ScAgSn (space group F-43m, no. 216); r²SCAN; atomic volume 22.7 Å3/atom [experiment: ScAgSn (P-62m): volume = 20.94 Å³/atom (293 K, diffraction)]
cubic strontium fluoride (space group Fm-3m, no. 225), -3.6% biaxial (001) strain at constant perpendicular cell length; HSE06@PBE; theoretical band gap Eg 9.42 eV
MgZn3O4 (space group P-43m, no. 215); GGA-PBE; atomic volume 12.3 Å3/atom
AgAl (space group P-3m1, no. 164); DFT-LDA; density of electronic states g(E) within roughly 0.2 eV on either side of the Fermi level 0.307 states/eV per atom
bcc sodium; GGA-PBEsol; unit-cell edge length a 4.172 Å; mass per unit volume 1.051 g cm⁻³; mean NN distance 3.613 Å; average distance from Na to its 8 nearest neighbors 3.613 Å [experiment: a = 4.291 Å (cI2), density = 0.9712 g/cm³ (298 K)]
magnesia (MgO) (space group Fm-3m, no. 225), biaxially strained by -0.5% in the (001) plane; MACE-MPA-0 (machine-learned potential); atomic volume 9.6 Å3/atom [experiment: unstrained MgO (Fm-3m): volume = 9.33 Å³/atom (diffraction)]
CuAu-ordered InGaSb2; GGA-PBEsol; atomic volume 31.5 Å3/atom
HgZnSeTe (space group R3m, no. 160); MS2 (remark: doubtful: it includes the strain energy of another functional's geometry); E_form -0.31 eV/atom
BN (space group F-43m); GGA-PBEsol; electron effective mass 0.38 m0
hcp magnesium metal (space group P63/mmc, no. 194), biaxially strained by +1.5% in the (0001) plane; GGA-PBEsol; phonon-limited basal-plane resistivity at room temperature 4.226 uOhm cm; phonon-limited resistivity along the c axis at room temperature 3.844 uOhm cm; λ 0.258; average distance an electron travels between collisions at room temperature 24.61 nm [experiment: unstrained Mg (P63/mmc): resistivity = 4.6 μΩ cm (single crystal, in the basal plane), resistivity = 3.94 μΩ cm (single crystal, along c, 300 K), electron–phonon coupling constant = 0.35 (recommended thermodynamic lambda)]
TaRuRhCu (space group P4mm); rev-vdW-DF2; theoretical band gap Eg 0.00 eV
ZrTiNi2Sn2 (space group P-4m2, no. 115); GGA-PBE (remark: doubtful: it includes the strain energy of another functional's geometry); ΔE_mix vs. F-43m TiNiSn and F-43m ZrNiSn 14.80 meV per atom